r²SCAN gives Y$_{4}$PtSe$_{3}$ (I4/mmm, No. 139) an Y 4d PDOS at E$_{F}$ (states/eV/Y atom) of 0.98, a Pt 5d PDOS at E$_{F}$ (states/eV/Pt atom) of 0.21 and a Se 4p PDOS at E$_{F}$ (states/eV/Se atom) of 0.085.

r2SCAN+U shifted to the HSE06 gap predicts that La$_{2}$CdCoO$_{6}$ (R$\bar{3}$, No. 148) has a static refractive index n(0) of 2.46, an electronic contribution to the dielectric constant of 6.05, a refractive index at 589 nm of 2.70, a long-wavelength Δn of 0.051, an optical anisotropy Δn (589 nm) of 0.052 and a reciprocal dispersive power of 5.8.

r2SCAN+rVV10 predicts that RbPuH$_{2}$Br$_{8}$ (P$\bar{1}$, No. 2) has an average volume of rubidium atoms by Bader partitioning of 29.8 Å³, an average volume of plutonium atoms by Bader partitioning of 17.9 Å³, an average volume of hydrogen atoms by Bader partitioning of 4.9 Å³ and an average volume of bromine atoms by Bader partitioning of 37.6 Å³.

r²SCAN predicts that ScNi$_{6}$P$_{4}$ (P$\bar{6}$m2, No. 187) has an average volume of scandium atoms by Bader partitioning of 10.1 Å³, an average volume of nickel atoms by Bader partitioning of 10.3 Å³ and an average volume of phosphorus atoms by Bader partitioning of 14.5 Å³.

r2SCAN+rVV10 predicts that Ag$_{2}$SnSe$_{3}$ (Imm2, No. 44) has an interband ε$_{2}$ at 0.5 eV of 3.7, an interband ε$_{2}$ at 0.75 eV of 3.9, an interband ε$_{2}$ at 1 eV of 5.2, an interband ε$_{2}$ at 1.25 eV of 5.8, an interband ε$_{2}$ at 1.5 eV of 4.6 and an interband ε$_{2}$ at 2 eV of 4.9.

r²SCAN gives ZrNa₂GeSe₄ (P2/m) a hole mass 5° off the a-axis of 0.24 m₀, a b-axis hole mass m$_{h}$,b of 0.88 m₀ and a hole effective mass at 5° from the normal to the ab plane of 5.2 m₀.

r2SCAN+rVV10 predicts that MnZrSe$_{4}$ (C2/m, No. 12) has a ρλ figure of merit along the worst transport axis of 95.2 ×10⁻¹⁶ Ω m² and a degree of spin polarization of the current of 77 %.

r2SCAN+U predicts that NaUO2F2 (P21/c) has an E above hull of 7 meV per atom and a crystal density of 6.06 g/cm3.

r2SCAN+rVV10 shifted to the HSE06 gap gives C5H4NO3PSn (P21/c) a lowest photon energy with direct absorption coefficient α$_{dir}$ ≥ 1 μm⁻¹ of 3.98 eV, a calculated E$_{onset}$ − E$_{g}$ of 0.09 eV, a lowest photon energy with direct absorption coefficient α$_{dir}$ ≥ 10 μm⁻¹ of 5.23 eV, a direct contribution to the absorption coefficient at 589 nm of 0.00 per μm and an ideal PCE at 0.5 μm absorber thickness (direct transitions only) of 0.0 %.

r2SCAN+U+rVV10 predicts that NiMn$_{2}$Cl$_{6}$ (C2/m, No. 12) has a m$_{dh}$* of 7.3 m₀, an effective valence band density of states (300 K) of 4.9e+20 cm^-3 and a splitting between the top valence band and the next same-spin band of 0.00 eV.

HSE06 gives C14H16N2O6Zn (P-1) a calculated band gap of 4.34 eV.

r²SCAN gives Ca3MgAl (Cmcm) an absolute value of eQV_zz/h at the aluminum nucleus of 0.937 MHz and a highest Al NQR frequency of 0.281 MHz.

r²SCAN predicts that TiTa$_{2}$Nb$_{6}$ (C2/m, No. 12) has an absorption cross section per particle volume (C$_{abs}$/V) for a small sphere immersed in water, 400 to 700 nm of 15 μm²/μm³ and an absorption cross section per particle volume (C$_{abs}$/V) for a small sphere immersed in water, 700 to 1350 nm of 3.7 μm²/μm³.

HSE06 gives TaIrSn (F$\bar{4}$3m, No. 216) a calculated band gap of 1.60 eV. As measured, it has an optical gap of 2.4 eV (diffuse reflectance).

r²SCAN gives MgInSn$_{2}$ (P4/mmm, No. 123) a Sn 5p orbital occupancy per atom of 2.7 and an occupied Sn 5p band centre relative to E$_{F}$ of -3.17 eV.

r²SCAN predicts that YCo$_{2}$CP (Cmcm, No. 63) has a C$_{11}$ of 299 GPa, a C$_{12}$ of 106 GPa, a C$_{13}$ of 112 GPa, a C$_{22}$ of 338 GPa, a C$_{23}$ of 74.3 GPa and a C$_{33}$ of 335 GPa.